Computed values

LDA predicts that BaCoF4 (Cmc21) (+0.5% biaxial strain in the (001) plane) has a maximum site-projected spin moment of 2.649 μ_B. Experimentally, unstrained BaCoF4 (Cmc21) has an ordered moment of 3.4 μB (for Co, 4.7 K).
r²SCAN predicts that PdNi (R-3m) has a net magnetic moment μ of 0.6 μ_B/atom.
MACE-MPA-0+D3(BJ) (machine-learned potential) predicts that bromellite (BeO) has a formation enthalpy of -2.9 eV atom⁻¹. As measured, it has a formation enthalpy of -609.4 kJ/mol (298 K, Kubaschewski thermochemical tables).
PET-OMat-S (machine-learned potential) gives CdZn2S3 (P3m1) (+0.8% biaxial strain in the (0001) plane) a V/N of 22 A^3/atom.
LDA predicts that Al2PAs (P3m1) has a transverse sound velocity vt of the polycrystalline aggregate of 3.752 km/s and a Debye temperature from elastic constants of 449.8 K.
rev-vdW-DF2 predicts that InBiS2 (P3m1) (at 1.5 GPa) has a computed band-gap energy of 0.7 eV.
SevenNet-l3i5 (machine-learned potential) predicts that Mn2HfTiO6 (R3) has a polycrystalline shear modulus in the Voigt-Reuss-Hill approximation of 64.14 GPa, a VRH Young's modulus of 170.3 GPa, an elastic tensor component C11 of 276.8 GPa, an elastic tensor component C12 of 142.9 GPa, an elastic tensor component C13 of 112.6 GPa and an elastic tensor component C33 of 213.3 GPa.
r²SCAN+rVV10 predicts that HfSeTe (P-6m2) (-1.5% biaxial strain in the (0001) plane) has a D(E) averaged from about 0.2 eV below to about 0.2 eV above EF of 0.260 states/eV per atom.
r²SCAN predicts that ScAu2CrO4 (P-3m1) has a net magnetic moment μ of 0.4 μ_B/atom.
r²SCAN gives Ti2SiGe (P2/m) (-3.6% uniaxial strain along [100]) (remark: doubtful) an average Fermi velocity of 3.943 10⁵ m/s.
GFN1-xTB (tight binding) gives Ga3Al2As4Sb (R3m) (+0.8% biaxial strain in the (0001) plane) a V/N of 24 A^3/atom.
GGA-PBE predicts that Dy3FeGaSe7 (P63) has a V/N of 24 A^3/atom. In experiments on Dy3FeGaSe7 (P63), the volume is 23.07 Å³/atom (293 K, diffraction).